Simulation summary

NbW4MoC6 [#187] (biaxial ε∥ = -3%, (0001) plane) was studied in r2SCAN, where its average DOS within approximately ±0.4 eV of the Fermi level equals 0.240 states/eV per atom.

Within PET-MAD-S 1.6 (machine-learned potential), Ti2VCu3 [#156] (external pressure of 6 GPa) is found to have a mean atomic volume of 13.1 Å3/atom.

Within LDA, CrNb3C2N2 [P-6m2] (remark: not the ground state) is found to have an average DOS within approximately ±0.2 eV of the Fermi level of 0.600 states/eV per atom, a spin polarisation near the Fermi level of 12.53 % and a highest spin magnetic moment among all atomic sites of 1.449 Bohr magnetons.

AlTiGeN [#187] (external pressure of 1.5 GPa) was studied in rev-vdW-DF2, where its lattice parameter a equals 3.067 Å, its cell length c equals 15.60 Å, its density equals 4.220 g cm⁻³, its nearest-neighbor distance averaged over all atoms equals 2.353 Å, its shortest Ti nearest-neighbour distance equals 1.911 Å and its longest Ti–X distance (X = first-shell neighbor) equals 1.911 Å.

Within r2SCAN, Na9Ga4 [Cmcm] (-4.5% biaxial strain in the (001) plane) is found to have a mean atomic volume of 24.0 Å3/atom.

Within PBE, NaLiAl2Se4 [#20] is found to have a theoretical bandgap energy of 2.62 eV.

VTaO4 [#115] was studied in PBE, where its density equals 8.006 g cm⁻³, its nearest-neighbor distance averaged over all atoms equals 1.994 Å, its lattice parameter a equals 3.463 Å, its cell length c equals 5.116 Å and its average V-site bond length (4 nearest neighbors) equals 2.014 Å.

HgZnS2 [P3m1] was studied in PBE, where its density equals 5.850 g cm⁻³, its nearest-neighbor distance averaged over all atoms equals 2.419 Å, its lattice parameter a equals 4.021 Å, its cell length c equals 6.690 Å and its average Hg-site bond length (4 nearest neighbors) equals 2.560 Å.

When InAs (P63mc) is measured, the highest zone-centre phonon is 217.2 cm⁻¹ (nanostructure, 78 K, Raman scattering). wurtzite InAs [P63mc] was studied in PBE (remark: without LO-TO splitting), where its highest optical phonon frequency at Γ equals 201 cm^-1.

CdZnS2 [#156] was studied in PBE, where its mean atomic volume equals 23.1 Å3/atom.

tetragonal PbTiO3 [P4mm] (-3.6% biaxial strain in the (001) plane, other dimensions held) was studied in TPSS, where its strain energy equals 47.25 meV per atom and its mean in-plane normal stress in the tension-positive convention equals -17.65 GPa.

As measured, AlN (P63mc) has a volume of 10.43 Å³/atom (diffraction). AlN [#194] (initialized in the NiAs-type phase) was studied in r2SCAN, where its mean atomic volume equals 8.5 Å3/atom.

Within r2SCAN, CuAu-ordered Ga2AsP [P-4m2] is found to have a mean atomic volume of 21.7 Å3/atom.

beta-LiPb was studied in MACE-MPA-0 (machine-learned potential), where its bulk modulus B0 equals 30 GPa.

Within TPSS, HfTiGe2 [#51] (remark: doubtful: it includes the strain energy of another functional's geometry) is found to have a formation energy of -0.53 eV per atom.

Within GFN1-xTB (tight binding), BN [#187] is found to have a structural energy difference relative to the P63/mmc form of 0.34 meV per atom.

Within PBEsol, ZnMnO3 [#140] is found to have a wavenumber of the lowest-lying optical phonon at the Brillouin zone centre (negative if imaginary) of -254.0 cm^-1.

BeGeP2 [#122] (under uniaxial strain of -3% in the [001] direction) was studied in PBEsol, where its lattice parameter a equals 5.219 Å, its cell length c equals 10.08 Å, its density equals 3.473 g cm⁻³, its nearest-neighbor distance averaged over all atoms equals 2.194 Å, its shortest Ge nearest-neighbour distance equals 2.324 Å and its longest Ge–X distance (X = first-shell neighbor) equals 2.324 Å.

Within PBE, GeSi13 [#160] is found to have a formation energy of 0.01 eV per atom.

Within revPBE, Fe2TiO5 [#36] (under uniaxial strain of +1.5% in the [100] direction) is found to have a highest spin magnetic moment among all atomic sites of 3.965 Bohr magnetons.

Measurements on SnO2 (P42/mnm) find a volume of 11.91 Å³/atom (diffraction). SnO2 [#180] was studied in PBEsol, where its mean atomic volume equals 22.2 Å3/atom.

Within PBE+D3(BJ), SnZnO2 [#99] is found to have a mean atomic volume of 16.7 Å3/atom.

CuInNF [#156] was studied in BLYP, where its formation energy equals -0.54 eV per atom.

When Si0.5Ge0.5 (diamond-type random alloy, Fd-3m) is measured, the highest zone-centre phonon is 490 cm⁻¹ (film, 300 K, Raman scattering). zinc blende SiGe (under uniaxial strain of -2% in the [111] direction) was studied in Tersoff (force field) (remark: without LO-TO splitting), where its highest optical phonon frequency at Γ equals 461 cm^-1.